Mg3Ga (space group I4/mmm) / TASK / calculated E_g 0.0 eV
SeOF2 (selenium oxydifluoride) (space group P2_1/m, no. 11), pressure: 1 GPa / HSE06+D3 / calculated E_g 5.6 eV
N4Ta3W3 (space group P4mm, no. 99) / DFT-LDA / calculated E_g 0.0 eV
N6Zn (space group C2, no. 5) / HSE06 hybrid DFT / calculated E_g 5.0 eV
InLiPdTi (space group F-43m, no. 216) / TASK / calculated E_g 0.8 eV
Al2B5N6P (space group R3m) / HSE06 hybrid DFT (remark: doubtful) / calculated E_g 0.3 eV
rock-salt cadmium(II) sulfide (space group Fm-3m, no. 225), ε_[111] = +1%, uniaxial / HSE06 hybrid DFT / calculated E_g 0.9 eV; vs lab value: unstrained CdS (hexagonal (greenockite)): band gap 2.42 eV (direct)
Cu2MgS4Si (space group I-42m, no. 121), ε_biax = +0.75% in the (001) plane / r2SCAN meta-GGA / calculated E_g 2.1 eV; vs lab value: unstrained Cu2MgS4Si (Pmn21): optical gap 3.2 eV (at an unstated temperature, by diffuse reflectance)
GaRu3 (space group I4/mmm, no. 139), using the Mn3Ga cell parameters / DFT-LDA / calculated E_g 0.0 eV
MgTiSe3 (space group R-3) / HSE06 hybrid DFT / calculated E_g 1.1 eV
InKO2 (space group P6_3/mmc, no. 194) / HSE06 hybrid DFT / calculated E_g 3.7 eV
AsNb2P2Ta (space group Imm2, no. 44) / HSE06 hybrid DFT / calculated E_g 0.0 eV
Ge2BiSbSe5 (space group Cm), +0.5% uniaxial strain along [100] / HSE06 hybrid DFT / calculated E_g 0.4 eV
3R-CCuNS / LAK / calculated E_g 2.5 eV; vs lab value: band gap 3.6 eV (beta, hexagonal (rhombohedral), powder, UV-visible absorption)
ClK2LiO (space group P4/mmm, no. 123) / DFT (PBEsol) / calculated E_g 2.3 eV
Br6TlV (space group C2/m, no. 12) / DD-r2SCANH / calculated E_g 1.2 eV
Al3As6Ga2In (space group P3m1, no. 156) / PBEsol+D3(BJ) / calculated E_g 0.6 eV
Cd2Na2SSe2 (space group C2/m, no. 12) / RS-DDH / calculated E_g 2.6 eV
CuHfTi (space group P4/nmm, no. 129) / DFT (PBEsol) / calculated E_g 0.0 eV
YTaO4 (yttrium tantalate) (space group I4_1/amd, no. 141), using the YVO4 cell parameters / r2SCAN meta-GGA / calculated E_g 5.3 eV; vs lab value: unstrained YTaO4 (phase not stated): optical gap 5.0 eV (luminescence excitation spectrum)
GePdSe4 (space group P2/m, no. 10) / LDA (VWN) / calculated E_g 0.0 eV
BGaInP3 (space group P3m1, no. 156), under biaxial strain of +1% in the (0001) plane, other dimensions fixed / mTASK / calculated E_g 0.8 eV
Na3LiTe2 (space group P-4m2) / HSE06 hybrid DFT / calculated E_g 3.1 eV
Cl6SnZr (space group R-3, no. 148), +1.6% [0001] uniaxial strain, lateral dimensions fixed / r2SCAN meta-GGA / calculated E_g 2.5 eV
O3SbY (space group R3m, no. 160) / HSE06 hybrid DFT / calculated E_g 4.8 eV
BaPbF6 (barium hexafluoroplumbate) (space group R-3, no. 148) / BLYP / calculated E_g 3.4 eV
ClK2N2 (space group C2/m, no. 12) / HSE06 hybrid DFT / calculated E_g 0.0 eV
YSi2 (yttrium disilicide) (space group I4/mmm, no. 139) / r2SCAN meta-GGA / calculated E_g 0.0 eV; vs lab value: YSi2 (phase not stated): band gap 0 eV (metallic, no gap)
ZrNi6P4 (space group P-6m2) / TPSS / calculated E_g 0.0 eV
CoMn2Ni3 (space group P2/m, no. 10), using the CoNi3Al2 cell parameters / HISS (remark: doubtful: it relaxed to a cell whose proportions differ from the given one's by over 8%) / calculated E_g 0.0 eV
MgTiPt2 (space group P4/mmm) / r2SCAN meta-GGA / calculated E_g 0.0 eV
Hg4SSeTe2 (space group I-42m, no. 121), ε_[110] = +2.4%, uniaxial / HSE06 hybrid DFT / calculated E_g 0.0 eV